When Fe substituting for Cu in chalcopyrite CuGaTe2 (space group I-42d) (1 in 8) is calculated with evGW0@r2SCAN (remark: doubtful), the theoretical maximum bandgap in the neighbourhood of the Fermi energy is 0.549 eV and the theoretical E_gap (HOMO-LUMO) is 0.085 eV. Measurements on undoped CuGaTe2 (I-42d) find a band gap of 1.2 eV.
When CuIn2Se3Cl(0 1 0) surface (space group Cm) (8.2 Å film) is calculated with r2SCAN+D3(BJ)-ATM, the ionisation energy is 5.13 eV.
We ran PBEsol+DMFT on VNCl4 (space group P-1) and found that its largest paramagnetic-state d-shell local moment at long times is 0.061 μ_B and its maximum equal-time d-shell moment is 1.604 μ_B.
We ran SOGGA on a neutral C monovacancy (site 2 of 4) in W3MoC2 (space group P2/m) (36-atom cell, from the pure elements) (remark: doubtful: it includes the strain energy of another functional's geometry) and found that its defect formation enthalpy ΔHf is 0.94 eV.
We ran HSE06 on CoNi3Cu2(1 1 0) surface (space group P4mm) (5.2 Å film) (remark: doubtful: the cells may be in different spin or electronic states, so their differences needn't come from the stated change) and found that its total magnetic moment per atom is 0.77 μ_B/atom.
When Cl substituting for S (site 3 of 7) in TaW3S7Te (space group P1) (1 in 14) is calculated with r2SCAN+rVV10, the mean density of states in a window of roughly ±0.4 eV centred on EF is 0.199 states/eV per atom.
We ran SG4 on La6P5S (space group C2/m) and found that its mean density of states in a window of roughly ±0.4 eV centred on EF is 0.211 states/eV per atom.
When Sr substituting for K in K3NaFeCl6 (space group R-3c) (1 in 12) is calculated with HSE06, the net spin magnetic moment per cell is 15 μ_B and the maximum atom-resolved spin moment is 3.686 μ_B.
We ran r2SCAN on InSn3Se4 (space group P4/mmm) and found that its E_form is -0.43 eV per atom.
We ran WC on K substituting for Sr in SrCa2Ga2 (space group P4/mbm) (1 in 6) (remark: doubtful) and found that its mean density of states in a window of roughly ±0.4 eV centred on EF is 0.737 states/eV per atom.
We ran PBEsol on VMnGa (space group I4mm) and found that its E_form is -0.26 eV per atom.
When NiGe (space group P2_13) is calculated with r2SCAN, the theoretical band-gap energy is 0.00 eV.
When P substituting for Si in Sc2SiTe (space group R-3m) (1 in 7) is calculated with PBEsol, the mean density of states in a window of roughly ±0.4 eV centred on EF is 0.262 states/eV per atom.
When Ni substituting for B (next to 1 As and 3 P) in B7P2As3Sb2 (space group R3m) (1 in 28) is calculated with r2SCAN+rVV10 (remark: doubtful: the moment doesn't fit the electron count, so bands are partly filled on this k-mesh), the net spin magnetic moment per cell is 0.625 μ_B and the maximum atom-resolved spin moment is 0.328 μ_B.
When Ag2Zn2AlGaSe6 (space group P1) is calculated with PET-OMAD-S (machine-learned potential), the mean atomic volume is 23.6 Å3/atom.
When Sn substituting for Si (site 2 of 3) in Si6CGe5 (space group C2) (1 in 24) is calculated with r2SCAN, the cell length a is 11.94 Å, the lattice parameter b is 5.359 Å, the c is 7.599 Å, the average distance from the impurity site to its closest neighbour is 2.278 Å and the change in average atomic volume is 1.389 %.
We ran rVV10 on Nb3Mo9S6AsSe17 (space group P31m) and found that its mean density of states in a window of roughly ±0.4 eV centred on EF is 0.365 states/eV per atom.
We ran TASK on Mg substituting for Na in NaO3Cl (space group P213) (1 in 8) and found that its theoretical maximum bandgap in the neighbourhood of the Fermi energy is 4.956 eV and its theoretical E_gap (HOMO-LUMO) is 0.241 eV.
We ran r2SCAN on a (10-11) film of CoPt4 (about 7 Å thick ({733} on the underlying cubic axes)) and found that its work function φ is 5.51 eV.
When CsSrBr3(11-20) surface (space group R3c) (8.4 Å film) is calculated with PBEsol, the ionisation energy is 6.51 eV.
When CoAgAl2(1 1 0) surface (space group Fm-3m) (4.2 Å film) is calculated with TASK, the work function φ is 3.99 eV.
When Ba3W2O9 (space group R-3c) is calculated with OFR2 (remark: doubtful: it includes the strain energy of another functional's geometry), the E_form is -2.77 eV per atom.
We ran HSE06 on TaW5Mo (space group Fmm2) and found that its mean density of states in a window of roughly ±0.2 eV centred on EF is 0.316 states/eV per atom.
When KIrF6(11-20) surface (space group R-3m) (7.6 Å film) is calculated with HSE06, the average distance from each atom to its closest neighbor is 1.997 Å, the slab thickness between the outermost nuclei is 6.720 Å and the shortest interatomic contact is 1.854 Å.